{"formula": "tetragonal Cs2SnCl4I2", "sg": "I4/mmm", "xc": "PET-OMat-S+D3(BJ) (machine-learned potential)", "volume [Å³ per atom]": 36}
{"formula": "cubic WMnFeAl", "sg": "F-43m", "case": "(001) biaxial strain, ε = +1%", "xc": "r²SCAN+rVV10", "volume [Å³ per atom]": 12}
{"formula": "cubic CaO", "sg": "F-43m", "experimental value": "CaO (Fm-3m): volume = 13.94 Å³/atom (298 K, diffraction)", "xc": "GGA-PBEsol", "volume [Å³ per atom]": 17}
{"formula": "monoclinic In3AlN2As2", "sg": "Cm", "xc": "HSE06 hybrid DFT", "volume [Å³ per atom]": 22}
{"formula": "tetragonal Mg2AuRh", "sg": "P4/mmm", "xc": "GGA-PBEsol", "volume [Å³ per atom]": 16}
{"formula": "monoclinic Pt3Ag2", "sg": "C2/m", "xc": "optB88-vdW", "volume [Å³ per atom]": 16}
{"formula": "cubic K2NaCaF6", "sg": "Fm-3m", "case": "at p = 6 GPa", "xc": "r2SCAN meta-GGA", "volume [Å³ per atom]": 15}
{"formula": "GaAl3N3As", "sg": "P3m1", "xc": "r2SCAN meta-GGA", "volume [Å³ per atom]": 13}
{"formula": "monoclinic Cr2Ta2C3", "sg": "C2/m", "case": "(010) biaxial strain, ε = +3%", "xc": "r2SCAN meta-GGA", "volume [Å³ per atom]": 11}
{"formula": "tetragonal In5P2Sb3", "sg": "I-4m2", "xc": "GGA-PBEsol", "volume [Å³ per atom]": 31}
{"formula": "rhombohedral Al3B2P5", "sg": "R3m", "xc": "PET-MAD-S 1.6 (machine-learned potential)", "volume [Å³ per atom]": 17}
{"formula": "V4CrFe", "sg": "P4/mmm", "case": "+2% biaxial strain in the (001) plane", "xc": "GGA-PBEsol", "volume [Å³ per atom]": 12}